{"formula": "ZnSnCl₆", "case": "atomically thin sheet, with the lattice vectors of ZnGeCl₆", "xc": "HSE06@PBE", "theoretical energy gap [eV]": 4.55}
{"formula": "Ba2SrHf3O9", "sg": "P4/mmm", "xc": "PBE", "heat of formation [eV per atom]": -3.38}
{"formula": "Tl₅AgSe₃", "sg": "#189", "xc": "PET-OMat-S (machine-learned potential)", "remark": "without LO-TO splitting", "ω_max(Γ) [cm-1]": 163}
{"formula": "MgZnO2", "sg": "R-3m", "case": "+4.5% uniaxial strain along [0001], other dimensions held", "expt.": "MgZnO2 (alloy, P63mc): band gap = 4.5 eV (film)", "xc": "optB88-vdW", "theoretical minimum vertical band gap [eV]": 2.459}